{"compound": "Hf2MoSi6", "space_group": "I4/mmm", "method": "DFT-r2SCAN", "atomic volume [Å³/atom]": 15.0}
{"compound": "tetragonal SiS2", "space_group": "I-42d", "system": "-4.5% uniaxial strain along [100]", "method": "DFT-r2SCAN", "atomic volume [Å³/atom]": 21.7, "lab value": "unstrained SiS2 (I-42d): volume = 21.34 Å³/atom (diffraction)"}
{"compound": "rock-salt CsF", "space_group": "Fm-3m", "system": "at 3 GPa", "method": "r²SCAN+rVV10", "atomic volume [Å³/atom]": 24.3, "lab value": "CsF (Fm-3m) at ambient pressure: volume = 27.11 Å³/atom (diffraction)"}
{"compound": "Rb2GeSe3", "space_group": "C2/m", "system": "+1.5% biaxial strain in the (001) plane", "method": "PET-OMat-S (machine-learned potential)", "atomic volume [Å³/atom]": 37.6, "lab value": "unstrained Rb2GeSe3 (C2/m): volume = 33.99 Å³/atom (diffraction)"}
{"compound": "Zr3Nb2O10", "space_group": "C2/m", "system": "-0.8% uniaxial strain along [100]", "method": "DFT-PBEsol", "atomic volume [Å³/atom]": 10.5}
{"compound": "ordered Sn0.125Si0.875C", "space_group": "R3m", "system": "-1% uniaxial deformation along [11-20]", "method": "DFT-PBE", "atomic volume [Å³/atom]": 11.1}
{"compound": "TaWS4", "space_group": "P-3m1", "method": "PBE+D3(BJ)", "atomic volume [Å³/atom]": 18.1}
{"compound": "BeSiCO", "space_group": "Pm", "method": "MACE-MPA-0 (machine-learned potential)", "atomic volume [Å³/atom]": 9.4}
{"compound": "Cs4CdPb3Br12", "space_group": "Im-3m", "system": "ε_biax = +1.2% in the (001) plane", "method": "DFT-r2SCAN", "atomic volume [Å³/atom]": 40.6}
{"compound": "yttrium orthoaluminate", "space_group": "Imma", "method": "DFT-r2SCAN", "atomic volume [Å³/atom]": 10.1, "lab value": "YAlO3 (P63/mmc): volume = 12.34 Å³/atom (diffraction)"}
{"compound": "Nb3WO8", "space_group": "P2/m", "method": "DFT-PBE", "atomic volume [Å³/atom]": 11.8}
{"compound": "V3CdN", "space_group": "Pm-3m", "method": "DFT-PBEsol", "remark": "doubtful", "atomic volume [Å³/atom]": 12.5}
{"compound": "hcp Co", "space_group": "P63/mmc", "method": "DFT (LDA)", "atomic volume [Å³/atom]": 10.0, "lab value": "volume = 11.07 Å³/atom (diffraction)"}
{"compound": "cubic potassium niobium oxide", "method": "CHGNet 0.3.0 (machine-learned potential)", "atomic volume [Å³/atom]": 13.4, "lab value": "KNbO3 (P4mm): volume = 12.98 Å³/atom (diffraction)"}
{"compound": "B20 PtAl", "space_group": "P213", "system": "at 2 GPa", "method": "MACE-MPA-0 (machine-learned potential)", "atomic volume [Å³/atom]": 14.5}
{"compound": "Fe2Co5", "space_group": "I4/mmm", "system": "-1.5% biaxial strain in the (001) plane", "method": "EAM (force field)", "atomic volume [Å³/atom]": 11.2}
{"compound": "zirconium germanate", "space_group": "I41/a", "system": "ε_biax = +1.2% in the (110) plane", "method": "DFT-PBEsol", "atomic volume [Å³/atom]": 10.5, "lab value": "unstrained ZrGeO4 (I41/a): volume = 10.41 Å³/atom (diffraction)"}
{"compound": "MnFe2Pd4Ni5", "space_group": "Pmm2", "system": "ε_biax = +2.4% in the (100) plane", "method": "DFT-PBEsol", "atomic volume [Å³/atom]": 12.5}
{"compound": "TiTaSnTe6", "space_group": "P3m1", "system": "under 4 GPa", "method": "PBE+D3(BJ)", "atomic volume [Å³/atom]": 24.9}
{"compound": "Cs2KInI6", "space_group": "Fm-3m", "system": "ε_biax = +2.4% in the (001) plane", "method": "MACE-MPA-0 (machine-learned potential)", "atomic volume [Å³/atom]": 52.7}
{"compound": "trigonal Te", "space_group": "P3121", "method": "r²SCAN+D3(BJ)", "atomic volume [Å³/atom]": 33.8, "lab value": "volume = 34.00 Å³/atom (diffraction)"}
{"compound": "IrAgCd4Al2", "space_group": "R3m", "system": "at 5 GPa", "method": "DFT-PBE", "atomic volume [Å³/atom]": 19.1}
{"compound": "CoNi4Si10", "space_group": "R-3m", "system": "ε_biax = -2.4% in the (0001) plane", "method": "DFT (LDA)", "atomic volume [Å³/atom]": 12.3}
{"compound": "Mn3FeGe4", "space_group": "R3", "system": "under 6 GPa", "method": "MACE-MPA-0 (machine-learned potential)", "atomic volume [Å³/atom]": 12.7}